Simulation summary

Compound & Symmetry & Method & Result & observed \\
\hline
Sc6Bi5Te & C2/m & r2SCAN+rVV10 & nearest neighbours (Sc–Bi) 2.96 Å; nearest neighbours (Sc–Te) 3.00 Å & - \\
ScTaFe2 & P4/mmm & DFT-r2SCAN & mean Bader charge (Sc) 1.43 e; mean Bader charge (Ta) 0.70 e; mean Bader charge (Fe) -1.06 e & - \\
orthorhombic Zn$_3$Ba$_4$Si & Pmm2 & DFT-r2SCAN & resistivity times mean free path along worst axis 82.0 ×10⁻¹⁶ Ω m²; spin polarisation of current -7 % & - \\
Sc3MgN & Cm & DFT-r2SCAN & resistivity times mean free path along worst axis 73.5 ×10⁻¹⁶ Ω m²; spin polarisation of current -6 % & - \\
hexagonal indium monotelluride & P6$_3$/mmc & DFT-HSE06 & calculated band gap 1.01 eV & InTe (P63/mmc): band gap = 2.1 eV (film, 1 layer, scanning tunnelling spectroscopy) \\
triclinic Ge$_7$Si$_{25}$ & P1 & DFT-HSE06 & calculated band gap 1.06 eV & - \\
monoclinic Pd$_3$CuO$_8$ & C2/m & r2SCAN+rVV10 & formation energy -0.41 eV/atom & - \\
orthorhombic SnPt$_2$Ba & Pmmn & DFT-r2SCAN & permittivity at 633 nm (ε1) -2.0; permittivity at 633 nm (ε2) 12 & - \\